Computed values

[HSE06 hybrid DFT] Na2CaHfTe4 in P2/m, -0.8% biaxial strain in the (001) plane (remark: without LO-TO splitting): highest zone-center phonon = 212 cm⁻¹
[r2SCAN meta-GGA] Mo₃TaTi₂ in Cmmm, no. 65, +1% uniaxial strain along [100] (remark: without LO-TO splitting): highest zone-center phonon = 257 cm⁻¹
[r2SCAN meta-GGA] LaRh2Si2C in I4/mmm (remark: without LO-TO splitting): highest zone-center phonon = 1042 cm⁻¹
[PET-OMAD-S (machine-learned potential)] AgAu₂ in Immm, no. 71 (remark: without LO-TO splitting): highest zone-center phonon = 134 cm⁻¹
[SevenNet-l3i5 (machine-learned potential)] ZrSrO₂Te in P4mm, no. 99 (remark: without LO-TO splitting): highest zone-center phonon = 391 cm⁻¹
[PET-OMat-S (machine-learned potential)] YZn3Co2 in Cmmm (remark: without LO-TO splitting): highest zone-center phonon = 277 cm⁻¹
[r2SCAN meta-GGA] wurtzite CdS in P63mc, -2% uniaxial strain along [0001] (remark: without LO-TO splitting): highest zone-center phonon = 298 cm⁻¹; vs measured: CdS (F-43m): highest zone-centre phonon = 246 cm⁻¹ (film, 4.1 nm, 100 K, in situ resonant Raman)
[vdW-DF-C09] 1T-PdSe₂, at 1 GPa (remark: without LO-TO splitting): highest zone-center phonon = 231 cm⁻¹; vs measured: PdSe2 (orthorhombic puckered pentagonal layered, Pbca) at ambient pressure: highest zone-centre phonon = 271.5 cm⁻¹ (300 K, Raman)
[r2SCAN+rVV10] MoZrSe₃Te in P3m1, no. 156, at 4 GPa (remark: without LO-TO splitting): highest zone-center phonon = 339 cm⁻¹
[r2SCAN meta-GGA] NiSrF₆ in R3̄m, no. 166, -4.5% biaxial strain in the (11-20) plane, other dimensions held (remark: without LO-TO splitting): highest zone-center phonon = 685 cm⁻¹
[MACE-MPA-0 (machine-learned potential)] ThLaN₂I in P2₁/m, no. 11 (remark: without LO-TO splitting): highest zone-center phonon = 552 cm⁻¹
[GGA-PBEsol] Al₅Ag₃ in P6̄m2, no. 187 (remark: without LO-TO splitting): highest zone-center phonon = 280 cm⁻¹